Computed values

## NaYF$_{4}$ (R-3m), (11-20) face, 7.9 Å thick
PBE results
electron affinity: 1.53 eV

## HfIr$_{3}$Rh$_{3}$As$_{4}$ (Amm2)
PBE results
formation energy: -0.37 eV per atom

## YGa$_{2}$, (11-20) slab, thickness t ≈ 13 Å
r²SCAN results
density of states within about 0.2 eV of the Fermi level: 0.537 states/eV per atom

## NiRu$_{3}$Si$_{8}$ (Pm-3m)
PET-OMat-S (machine-learned potential) results
bulk modulus: 161 GPa

## MnFeGe$_{2}$ (P2$_{1}$)
PBEsol results
density of states within about 0.2 eV of the Fermi level: 0.729 states/eV per atom
spin polarisation near the Fermi level: -59.69 %
largest spin moment on one atom: 1.845 μB

## Ti$_{2}$Ag (I4/mmm), (001) face, 17.8 Å thick
PBE results
work function: 3.27 eV

## TaNbW$_{2}$S$_{4}$Se$_{4}$ (P-6m2)
PBE+D3(BJ) results
density: 7.803 g/cm³
mean distance to the nearest neighbour: 2.500 Å
lattice constant a: 3.290 Å
lattice constant c: 24.64 Å
mean distance from Nb to its 6 nearest neighbours: 2.464 Å
mean distance from Ta to its 6 nearest neighbours: 2.464 Å

## CoPt (P2/m), (001) face, 12.9 Å thick
r²SCAN results
density of states within about 0.2 eV of the Fermi level: 0.876 states/eV per atom
spin polarisation near the Fermi level: -64.33 %
largest spin moment on one atom: 2.095 μB

## Ni2B (I4/mcm), neutral Ni-on-B antisite, 24-atom cell, B-rich
SevenNet-0 (machine-learned potential) results
formation energy: 2.29 eV

## TaNb$_{2}$CN$_{2}$ (Imm2), (010) face, 8.8 Å thick
PBE results
density of states within about 0.2 eV of the Fermi level: 0.419 states/eV per atom

## In$_{3}$GaTe$_{4}$ (P-1), (010) face, 13.9 Å thick
PET-OMat-S (machine-learned potential) results
surface energy: 0.23 J/m²

## Ge3SSeTe (P3m1), (11-20) surface, 7.9 Å film
LDA results
ionization potential: 4.94 eV

## GaBP$_{2}$ (P3m1), (11-20) face, 3.5 Å thick
HSE06@PBE results
electron affinity: 4.04 eV

## Ti, (0001) slab, thickness t ≈ 9 Å
PBEsol results
lattice constant a: 2.900 Å
mean distance to the nearest neighbour: 2.708 Å
height between the outermost atoms: 6.664 Å

## GeS (R3m)
SCAN results
volume: 20.3 Å³ per atom
experiment: GeS (Pnma): volume 20.48 Å³/atom (diffraction)

## GeHfO$_{4}$ (Cmmm), (100) face, 9.8 Å thick
HSE06@PBE results
electron affinity: 6.65 eV

## cubic Na$_{3}$PS$_{4}$
PBEsol results
lattice constant a: 6.918 Å
density: 2.289 g/cm³
mean distance to the nearest neighbour: 2.349 Å
shortest distance between two atoms: 2.063 Å
experiment: a = 6.978 Å (powder), density 2.2 g/cm³ (cubic, approximate value)

## hcp Ni (P6$_{3}$/mmc)
r²SCAN results
density of states within about 0.4 eV of the Fermi level: 1.443 states/eV per atom
spin polarisation near the Fermi level: -80.14 %
largest spin moment on one atom: 0.805 μB
experiment: Ni (Fm-3m): ordered moment 0.6 μB (for Ni, reduced to saturation at 0 K)

## hexagonal NiSe (P63/mmc), (10-10) surface, 6.3 Å film
LDA results
work function: 5.11 eV

## PdNb$_{2}$S$_{6}$ (C2/m)
PBE+D3(BJ) results
lattice constant a: 11.55 Å
lattice constant b: 3.232 Å
lattice constant c: 9.799 Å
density: 4.846 g/cm³
mean distance to the nearest neighbour: 2.398 Å
β of the conventional cell: 114.8 °

## Cd$_{4}$S$_{2}$SeTe (R3m), neutral V$_{\mathrm{Te}}$, 32-site supercell, all Δμ = 0 relative to the elemental phases
PBEsol results
formation energy: 1.87 eV

## tetragonal SiS$_{2}$, (110) face, 8.0 Å thick
PBEsol results
remark: doubtful: it includes the strain energy of another functional's geometry
surface energy: 0.67 J/m²

## SnMoS$_{4}$ (P-6m2), neutral V$_{\mathrm{S}}$ (next to 3 Mo), 24-site supercell, all Δμ = 0 relative to the elemental phases
LDA results
formation energy: 4.17 eV

## B1 TiC, Ta$_{\mathrm{Ti}}$, 1 of 16 replaced
PBE results
substitution energy: -0.05 eV